Simulation summary

monoclinic PtS2 [C2/m] was studied in r2SCAN+D4, where its volume equals 19 Å³/atom. As measured, PtS2 (P-3m1) has a volume of 18.26 Å³/atom (diffraction).